Simulation summary

1. Pt₂Al₃ (P3̄m1, no. 164): optB88-vdW atomic volume 16 Å^3/atom
2. SrAgZnAl₂ (Imm2, no. 44): AM05 atomic volume 21 Å^3/atom
3. Au₅Sn₂ (P4/mmm, no. 123): DFT (PBEsol) atomic volume 20 Å^3/atom
4. AgGaP₂Se₆ (C2, no. 5): r2SCAN+D3(BJ) atomic volume 24 Å^3/atom; vs lab value: AgGaP2Se6 (P-31c): volume = 23.44 Å³/atom (diffraction)
5. CuAl₃ (Pm3̄n, no. 223): SevenNet-0 (machine-learned potential) atomic volume 16 Å^3/atom
6. selenium (Cmme, no. 67): r2SCAN+D3(BJ) atomic volume 30 Å^3/atom; vs lab value: Se (P21/c): volume = 29.81 Å³/atom (299 K, diffraction)
7. WO2 (Fm-3m), +1% biaxial strain in the (001) plane: MS-B86bl atomic volume 10 Å^3/atom; vs lab value: unstrained WO2 (P21/c): volume = 11.09 Å³/atom (diffraction)
8. SrMgBeN2 (I4mm): HSE12s atomic volume 14 Å^3/atom
9. CeSnO₄ (P4/mmm, no. 123), superlattice with a 1 + 1 repeat: DFT (PBEsol) atomic volume 12 Å^3/atom
10. MgCd₂S₃ (I4̄m2, no. 119), under uniaxial strain of +1% in the [001] direction: PET-OMAD-S (machine-learned potential) atomic volume 24 Å^3/atom
11. InGaAl₄As₆ (P3m1, no. 156): DFT (PBEsol) atomic volume 24 Å^3/atom
12. HgPbO₃ (R3c, no. 161): DFT-LDA atomic volume 14 Å^3/atom
13. PdPt₂Te₃Se₃ (R3, no. 146): MACE-MPA-0 (machine-learned potential) atomic volume 24 Å^3/atom
14. HfTa2NbC4 (P4/mmm): DFT (PBEsol) atomic volume 11 Å^3/atom
15. WGeSi (I4mm): DFT (PBEsol) atomic volume 14 Å^3/atom
16. beta-erbium dihydride (Fm3̄m, no. 225), +1% (110) biaxial strain: DFT (PBEsol) atomic volume 12 Å^3/atom; vs lab value: unstrained ErH2 (Fm-3m): volume = 11.20 Å³/atom (diffraction)